Simulation summary

According to DFT (PBEsol), Ca20PbHgSn6As6Se18 (space group #162) has a modulus of rigidity of 26 GPa and a Young modulus of 63 GPa. According to r2SCAN meta-GGA, CuNbN2 (space group R-3m) has a net magnetic moment μ of 0.00 μ_B/atom. According to r2SCAN meta-GGA, the (11-1) Li4Ca3Si2N6 surface (space group #2) has an ionization energy of 3.29 eV. At the r2SCAN meta-GGA level, RaBiO2(BO3) (space group P-62c) shows a calculated band-gap energy of 2.03 eV. According to HSE06 hybrid DFT, perovskite GdGaO3 has a calculated band-gap energy of 5.67 eV. At the HISS level, ZnIn2SiP4 (space group #82) shows a band gap calculated with HISS of 2.34 eV and a calculated Eg^dir − Eg (HISS) of 0.00 eV. At the r2SCANh level, Ba24RhN7F24 (space group #8) shows a net magnetic moment μ of 0.00 μ_B/atom. According to r2SCAN meta-GGA, Ca6Bi2S9 (space group #15) has a calculated density of 3.74 g/cm³, an energy relative to competing phases of 36 meV atom⁻¹ and an energy of cohesion of 4.39 eV atom⁻¹. According to a learned potential, on slabs that it relaxed and DFT didn't, Si4O7Te (space group #190) has an average surface energy of the equilibrium crystal shape from slabs relaxed with a machine-learned potential rather than DFT of 0.81 J m⁻², a fractional contribution of the dominant facet family to the Wulff surface area, using MLFF-relaxed rather than DFT-relaxed slabs of 77 %, an equilibrium crystal shape (ECS) flatness (slabs relaxed by ML potential, not DFT) of 1, an elongation of the equilibrium crystal shape from slabs relaxed with a machine-learned potential rather than DFT of 2.51 and a sphericity of the equilibrium crystal shape from slabs relaxed with a machine-learning potential rather than DFT of 0.83. According to r2SCAN+rVV10, with faces that a learned potential relaxed and DFT didn't, KMg4Te4I (space group #198) has a 5 nm particle formation energy from slabs optimized with a machine learning potential rather than DFT of -0.973 eV atom⁻¹. According to HSE06 hybrid DFT, Ni2Mo3O8 (space group #186) has a calculated band-gap energy of 2.74 eV. In experiments on it, the band gap is 1.7 eV (polar hexagonal A2Mo3O8 (kamiokite type), single crystal, optical transmittance). According to r2SCAN meta-GGA, the (21-30) B8 AlAs surface has a surface energy of 0.59 J m⁻². At the r2SCAN meta-GGA level, Zr (space group #63) shows a mean surface energy of the equilibrium morphology of 1.70 J m⁻², an area fraction of the dominant facet family in the Wulff shape of 18 %, a flatness of the equilibrium crystal shape of 1, a Wulff shape elongation of 1.02, an equilibrium morphology sphericity of 0.96 and a nanoparticle formation energy (size 5 nm) of 0.357 eV atom⁻¹. Experimentally, Zr (α (hcp), P63/mmc) has a mean surface energy of 1.9 J/m². According to r2SCAN+rVV10, Na2Sn3GeAs4 (space group #160) has a mean surface energy of the equilibrium morphology of 0.60 J m⁻², an area fraction of the dominant facet family in the Wulff shape of 38 %, a flatness of the equilibrium crystal shape of 1.12, a Wulff shape elongation of 1, an equilibrium morphology sphericity of 0.93 and a nanoparticle formation energy (size 5 nm) of -0.162 eV atom⁻¹. According to r2SCAN+rVV10, CsIr4Ga3 (space group P4/mmm) has a bulk modulus K of 49 GPa. According to r2SCAN+rVV10, the (001) Na2BiScTe4 surface (space group #10) has a surface energy of 0.46 J m⁻². At the derived from a search for surface states (r2SCAN) level, InAlP2 (space group #31) (remark: may differ on a face or cut of like energy) shows a fraction of the bulk semilocal band gap retained at the surface of 92 %. At the r2SCAN+rVV10 level, the (11-21) Pt2Bi surface (space group #194) (remark: perhaps lowered by a distortion) shows a surface energy of 0.61 J m⁻². According to r2SCANh, Cu16B16PoS31 (space group P2) has a calculated E_gap with SO coupling of 2.19 eV, a calculated density of 4.33 g/cm³ and an energy relative to competing phases of 32 meV atom⁻¹. At the DFT-LDA level, ScCu4In (space group #216) shows a bulk modulus K of 146 GPa. At the r2SCAN meta-GGA level, Zr8Ru2N5 (space group #123) shows a bulk modulus K of 217 GPa. According to G₀W₀@r2SCAN, InGa3(BO3)4 (space group #14) has a quasi-particle gap from single-shot GW of 6.86 eV. At the r2SCAN meta-GGA level, the (120) ZrFe4Si2 surface (space group #58) shows a surface energy of 2.14 J m⁻². At the r2SCAN meta-GGA level, the (211) Pt6CuGe surface (space group #225) shows a surface energy of 1.72 J m⁻².